Simulation summary

According to HSE06, a thin (001)-oriented layer of PbF2 (about 8 Å thick, with Cd for the outermost Pb) has a calculated smallest direct gap of 5.629 eV. At the HSE06@PBE level, a RbTlTe(010) slab (space group Pnma, orthorhombic) (10.2 Å film) shows a calculated smallest direct gap of 1.843 eV. According to HSE06@PBE, an In3AlGaP5(010) slab (space group Cm, monoclinic) (4.0 Å film) has a calculated smallest direct gap of 2.550 eV. At the HSE06@PBE level, a 2D sheet of ordered Sn0.5Ge0.5Se (space group Pmc21, orthorhombic) (3 layers) shows a calculated smallest direct gap of 1.177 eV. According to HSE06, a γ-LiAlO2(001) slab (14.1 Å film) has a calculated smallest direct gap of 5.538 eV. According to HSE06@PBE, SnBiSbTe4 (space group C2/m, monoclinic) (remark: doubtful: the step to a band edge, which was taken from another method's bands, may not hold here) has a calculated smallest direct gap of 0.355 eV. At the HSE06 level, Ga3Al2P4As (space group R3m, rhombohedral) shows a calculated smallest direct gap of 2.223 eV. At the HSE06@PBE level, the (010) surface of Ge5Si (space group Imm2) (12.1 Å film, hydrogen-capped) shows a calculated smallest direct gap of 1.548 eV. At the PW91 level, a 2D sheet of orthorhombic GeS (space group Pnma, orthorhombic) (3 layers) shows a calculated smallest direct gap of 1.412 eV. Measurements on bulk GeS (Pnma) find a smallest direct gap of 1.6 eV (single crystal, room-temperature absorption). According to vdW-DF, a 2D sheet of rhombohedral BiI3 (space group R-3, rhombohedral) (2 layers) has a calculated smallest direct gap of 2.530 eV. In experiments on bulk BiI3 (R-3), the smallest direct gap is 1.96 eV (single crystal, spectroscopic ellipsometry). At the LDA (VWN) level, a (11-20) film of ScAlN2 (about 8 Å thick ({110} on the underlying cubic axes), with In for the outermost Al) shows a calculated smallest direct gap of 0.451 eV. According to GGA-PBE, Lu2Si3N4O3 (space group P-421m, tetragonal) has a calculated smallest direct gap of 3.272 eV. According to revTPSS, the (100) surface plane of low cristobalite (SiO2) (12.7 Å film) has a calculated smallest direct gap of 2.493 eV. In experiments on bulk SiO2 (P42/mnm), the optical gap is 8.75 eV (single crystal, 290 K, optical absorption threshold). At the HSE06+D3(BJ) level, β-PbO (space group Pbcm, orthorhombic) shows a calculated smallest direct gap of 3.234 eV. In the lab, PbO (P4/nmm) shows a smallest direct gap of 2.84 eV (300 K, optical absorption). At the GGA-PBE level, a ScGaAl2N4(110) slab (space group P4mm, tetragonal) (8.6 Å film) shows a calculated smallest direct gap of 1.062 eV. At the HSE06@PBE level, ordered GaTe0.5Se0.5 (space group R3m, rhombohedral) shows a calculated smallest direct gap of 0.732 eV. When GaTe0.5Se0.5 (alloy, monoclinic, C2/m) is measured, the band gap is 1.8 eV (nanostructure, photoluminescence). At the LDA level, a 2D sheet of ZrSeS2 (space group Pm, monoclinic) (1 layer) shows a calculated smallest direct gap of 0.769 eV. At the HSE06@PBE level, TlBiS2 (space group R-3m, rhombohedral) shows a calculated smallest direct gap of 0.905 eV. Experiment gives it a band gap of 0.4 eV. At the LDA level, a 2D sheet of Hf2ZrTiS8 (space group P2/m, monoclinic) (3 layers) shows a calculated smallest direct gap of 0.534 eV. According to HSE06@PBE, a ZrO2(100) slab (space group P42/nmc, tetragonal) (10.8 Å film) has a calculated smallest direct gap of 5.520 eV. Experiment gives ZrO2 (tetragonal, P42/nmc) a smallest direct gap of 5.87 eV (film, nanostructure, 5 nm layers in Al2O3 nanolaminate, Al2O3 absorption subtracted, optical transmission and reflection). At the HSE06@PBE level, WTeSe (space group C2/m, monoclinic) shows a calculated smallest direct gap of 1.454 eV. According to HSE06, ε-GaTe (space group P-6m2, hexagonal) has a calculated smallest direct gap of 1.074 eV. Experiment gives GaTe (P63/mmc) a smallest direct gap of 1.45 eV (film, optical transmission). According to GGA-PBEsol, BiCuSeO (space group P4/nmm, tetragonal) has a calculated smallest direct gap of 0.230 eV. According to HSE06@PBE, a 2H-GaAs(10-10) slab (6.9 Å film) has a calculated smallest direct gap of 1.830 eV. Measurements on bulk GaAs (zincblende, F-43m) find a band gap of 1.42 eV (298 K).